Computed values

- AlAsPTl (Pmm2): MS1 volume per atom 25.2 Å³ per atom
- 2H-gallium phosphide: HSE06 volume per atom 20.3 Å³ per atom [measured: GaP (F-43m): volume 20.24 Å³/atom (diffraction)]
- Fe3Hf2MnZr2 (P4mm), 2/2 SL: MACE-MPA-0 (machine-learned potential) volume per atom 15.8 Å³ per atom
- CoPd3 (I4/mmm): MACE-MPA-0 (machine-learned potential) volume per atom 14.5 Å³ per atom
- Hg5Se2Te4Zn (P3m1): SevenNet-0 (machine-learned potential) volume per atom 33.6 Å³ per atom
- Ge2La2Lu2O (I4/mmm): SevenNet-l3i5 (machine-learned potential) volume per atom 23.4 Å³ per atom
- BaClHO (P63mc): HSE06 volume per atom 22.1 Å³ per atom
- Co2GaMo (I4/mmm): PET-OMat-S (machine-learned potential) volume per atom 12.5 Å³ per atom
- MoNTa (P4/nmm): r2SCAN volume per atom 12.4 Å³ per atom [measured: volume 12.34 Å³/atom (diffraction)]
- AgHf2MgPd2Zr2 (P4mm), 3/3 SL: r2SCAN volume per atom 19.4 Å³ per atom
- BaCo2Fe2P4Sr (C222), 1/1 SL: r2SCAN volume per atom 17.0 Å³ per atom
- cubic calcium metasilicate perovskite: AFQMC volume per atom 9.1 Å³ per atom [measured: CaSiO3 (P-1): volume 13.36 Å³/atom (diffraction)]
- PtPdNiAl (Pmmm): PET-OMat-S (machine-learned potential) volume per atom 13.7 Å³ per atom
- InMg4Ti (Amm2): PBEsol volume per atom 21.2 Å³ per atom
- BiLu2Sb (R-3m): HSE06 volume per atom 29.1 Å³ per atom
- Hf3Zr3Ge2N (P31m), 1 + 1 superlattice: r2SCAN volume per atom 20.1 Å³ per atom
- C2CdN4Zn (P-3m1), 3/3 SL: r2SCAN volume per atom 11.9 Å³ per atom
- CsSnI3 (cesium tin iodide) (R3m): PET-OMat-S (machine-learned potential) volume per atom 50.8 Å³ per atom [measured: CsSnI3 (Pnma): volume 43.59 Å³/atom (300 K, diffraction)]
- CrCu2In (Fm-3m): PBEsol volume per atom 14.3 Å³ per atom
- Co4Ir2MoNb (C2), 2/2 SL: r2SCAN volume per atom 12.9 Å³ per atom
- GaHgNi (P42/mmc): r2SCAN volume per atom 17.4 Å³ per atom
- Al4NiPt (P4/mmm), 1/1 SL: SCAN+rVV10 volume per atom 15.7 Å³ per atom
- Al3CuRh4 (Pmmm): MACE-MPA-0 (machine-learned potential) volume per atom 13.4 Å³ per atom
- Zn2VSe2S2 (C2), 1 + 1 superlattice: r2SCAN volume per atom 22.6 Å³ per atom
- AgAlCo2 (P4/mmm): r2SCAN (remark: doubtful: it relaxed to a cell whose proportions differ from the given one's by over 8%) volume per atom 13.3 Å³ per atom
- BrClH2O2Sr2 (P3m1): r2SCAN volume per atom 19.4 Å³ per atom
- CoLaPSi (P4/nmm): PET-OMat-S (machine-learned potential) volume per atom 18.8 Å³ per atom
- Ag2AlGaO4 (R-3m), 1/1 SL: r2SCAN+D3(BJ) volume per atom 11.4 Å³ per atom
- Cl4Li2Mn (Cmmm): WC volume per atom 19.2 Å³ per atom
- Br2F4HfRb2 (C2/m): PET-MAD-S 1.6+D3(BJ) (machine-learned potential) volume per atom 23.5 Å³ per atom
- Ba2FHI2 (P21/m), 2/2 SL: LDA volume per atom 26.8 Å³ per atom
- Ti4CoCuAl4 (P4mm), 2 + 2 superlattice: GAM volume per atom 14.8 Å³ per atom